DFT results

Calculations on neutral antisite Sc on the Ge sublattice (site 2 of 2) in ScGe₂SbTe₅ in #156 (vs. pure elements, 36 atoms/cell) with rev-vdW-DF2 yield a defect formation energy of -1.92 eV.
Calculations on GaAl₃O₆ in #146 with HSE06+D3(BJ) yield a calculated max. energy gap near E_F of 6.714 eV and a calculated energy gap between occupied and unoccupied states of 6.714 eV. As measured, GaAl3O6 (alloy, R-3c) has a band gap of 7.88 eV (film, XPS energy-loss onset).
With PBE, we obtain for ZrO2 in P42/nmc a calculated energy band gap of 4.02 eV. Experiment gives ZrO2 (P42/nmc) a band gap of 5.8 eV (tetragonal).
Calculations on InGaAl₆ in #71 with PBEsol yield a density of electronic states g(E) within roughly 0.4 eV on either side of the Fermi level of 0.405 states/eV per atom and a mixing enthalpy with respect to Cmmm GaAl₃ and Cmmm InAl₃ of 8.286 meV/atom.
With LDA, we obtain for Nb2W2S3Se4Te in Cm a density of electronic states g(E) within roughly 0.4 eV on either side of the Fermi level of 0.518 states/eV per atom and a mixing enthalpy with respect to Cm W₄S₃Se₄Te and Cm Nb₄S₃Se₄Te of 0.826 meV/atom.
Calculations on costibite CoSbS in Pmn21 with MACE-MPA-0 (machine-learned potential) yield a ΔH_f of -0.35 eV atom⁻¹.
With r²SCAN, we obtain for the (100) surface plane of TaW in #12 (slab thickness = 16.0 Å) a calculated energy band gap of 0.00 eV.
With PBEsol, we obtain for the (010) surface plane of α-PbF₂ (slab thickness = 9.6 Å) a ⟨d_NN⟩ of 2.364 Å, a vertical distance between the film's topmost and bottommost nuclei of 7.619 Å and a shortest interatomic distance of 2.266 Å.
With PBEsol, we obtain for a (110) film of GaP (about 8 Å thick, with Sb for the outermost P) an electron affinity (EA) of 3.99 eV.
Calculations on a (110)-oriented film of LiAl (thickness of about 11 Å, with substitution of the outermost Li by Ag) with PBE yield a work function φ of 4.48 eV.
Calculations on a Zn substitutional on Ni in PtNiSi₂ in #31 (site fraction 1/8) with PET-OMat-S (machine-learned potential) yield a ΔE_sub of 1.71 eV.
Calculations on SrCa₃Pb₂Ti₂O₁₂ in #81 with PBEsol (remark: doubtful) yield a reciprocal of the direction-averaged inverse hole effective mass of 4.030 m_0.
With vdW-DF-cx, we obtain for a Zn substitutional on Cu in Cu₂CdSnO₄ in #12 (doped with 12.5% zinc) a calculated energy gap between occupied and unoccupied states of 0.000 eV.
Calculations on a free-standing 2D crystal of InGaS₂ in #160 (3L) with vdW-DF yield a calculated smallest direct gap of 0.960 eV.
With PBE, we obtain for the (110) surface of HfTa2Mo2C5 in C2/m (8.9 Å film) a γ_surf of 2.88 J m-2.
Calculations on TaW₃Se₈ in #187 with PBE+D3(BJ) yield a stiffness matrix element C44 of 19.80 GPa.
With vdW-DF, we obtain for a neutral Hf vacancy (next to 6 N) in Hf₄CN₃ in #221 (vs. pure elements, 32 atoms/cell) (remark: doubtful: it includes the strain energy of another functional's geometry) a defect formation energy of 1.70 eV.
Calculations on a neutral Se vacancy (next to 3 Bi) in BiSbSe₃ in #160 (vs. pure elements, 35 atoms/cell) with PBE+D3(BJ) (remark: doubtful) yield a defect formation energy of 1.50 eV.
With PBE, we obtain for ZrTiSe₂S₂ in #65 (remark: doubtful: it includes the strain energy of another functional's geometry) a mixing enthalpy with respect to Cmmm ZrTiS₄ and Cmmm ZrTiSe₄ of 8.866 meV/atom.
Calculations on the (010) surface plane of Ir₂Se₃ in #60 (slab thickness = 12.6 Å) with LDA (remark: doubtful: it includes the strain energy of another functional's geometry) yield a γ_surf of 1.39 J m-2.
With PBEsol, we obtain for HgTe in F-43m a lattice parameter a of 6.518 Å, a mass density of 7.874 g cm⁻³, a ⟨d_NN⟩ of 2.822 Å and a mean nearest-neighbour (NN) distance of tellurium for a coordination number of 4 of 2.822 Å. As measured, HgTe (F-43m) has a = 6.43 Å (zincblende, 298 K) and a density of 8.07 g/cm³ (coloradoite, natural mineral, specific gravity).
Calculations on the (112̄0) surface plane of AgInTe₂ in #166 (slab thickness = 8.4 Å) with optB88-vdW (remark: doubtful: it includes the strain energy of another functional's geometry) yield a γ_surf of 0.45 J m-2.
Calculations on a P substitutional on S (site 2 of 2) in Pb₅S₄Se in #71 (doped with 25% phosphorus) with r²SCAN yield a lattice parameter a of 4.213 Å, a b-axis lattice constant of 5.936 Å, a unit cell dimension c of 21.33 Å, an average distance from the dopant site to its 6 nearest neighbors of 2.925 Å and a relative change in mean atomic volume of -2.037 %.
Calculations on a neutral S vacancy (next to 1 Ga and 3 Li) in LiGaS2 in P3m1 (36-atom cell, from the pure elements) with PET-OMat-S+D3(BJ) (machine-learned potential) yield a defect formation energy of 1.64 eV.
Calculations on GaAl₄P₃Sb₂ in #160 with HSE06 yield a calculated smallest direct gap of 0.543 eV.
With PBEsol, we obtain for GaAl₃As₂SbP in #6 a K_0 of 69 GPa.
Calculations on Cs₃VCr₂F₁₂ in #38 with PBE (remark: doubtful: it includes the strain energy of another functional's geometry) yield a mixing enthalpy with respect to P6̄2m CsVF₄ and P6̄2m CsCrF₄ of 1.187 meV/atom.
Calculations on TiO₂ in #154 with PBEsol yield a calculated energy band gap of 3.41 eV. When TiO2 (phase not stated) is measured, the band gap is 3.2 eV.
Calculations on a neutral Fe-on-Ni antisite in Fe2Ni in Immm (27-atom cell) with PBEsol (remark: doubtful) yield a net magnetic moment of the simulation cell (spin only) of 52.89 μB.
With LDA, we obtain for the (100) surface plane of ZnSiO₃ in #12 (slab thickness = 11.8 Å) a calculated energy band gap of 1.40 eV.
With PBE, we obtain for Ni₄As₃Se₅ in #146 a density of electronic states g(E) within roughly 0.4 eV on either side of the Fermi level of 0.535 states/eV per atom.
With r²SCAN, we obtain for a free-standing 2D crystal of Hf₂TiSe₆ in #148 (1L) a VBM depth below vacuum of 5.57 eV.